Computed values

Q: What does PBE+D3(BJ) give for MgSnO3 (space group R32) (at 5 GPa)?
A: The calculated direct band gap is 2.264 eV.

Task: estimate the SevenNet-l3i5+D3(BJ) (machine-learned potential) result for rhombohedral Ba₂Hf₇S₁₆ (space group R-3).
Answer: minimum optical phonon frequency ω_min at the Γ point (imaginary modes negative) 53.23 cm^-1

Q: What does PBE+rVV10L give for rhombohedral TiMn₃O₆ (space group R3)?
A: The net spin moment is 0.30 Bohr magnetons per atom.

Q: What does EAM (force field) give for AlCo (space group R-3m) (remark: doubtful: it relaxed to a cell whose proportions differ from the given one's by over 8%)?
A: The cell volume per atom is 13.7 A^3/atom.

Experimentally, unstrained LaMnO3 (orthorhombic perovskite, Pnma) has a band gap of 1.3 eV.
Q: What does GGA-PBEsol give for LaMnO3 (space group Pnma) (-0.8% biaxial strain in the (001) plane)?
A: The calculated band gap is 0.00 eV.

Q: What does LDA give for trigonal ZrSi₅C₆ (space group P3m1)?
A: The directional harmonic mean hole mass ⟨1/m_h*⟩⁻¹ is 0.274 mₑ.

Q: What does r2SCAN+D3(BJ) give for monoclinic WMoS₃Se (space group Cm) (+1.5% equibiaxial strain in (100)) (remark: doubtful)?
A: The CBM effective mass is 0.55 mₑ.

In the lab, Cd0.5Zn0.5S0.5Se0.5 (wurtzite, P63mc) shows a band gap of 2.43 eV (film, 300 K, optical transmission).
Task: estimate the GGA-PBE result for CdZnSSe (space group P3m1) (on the lattice of MgZnSSe).
Answer: calculated direct band gap 1.005 eV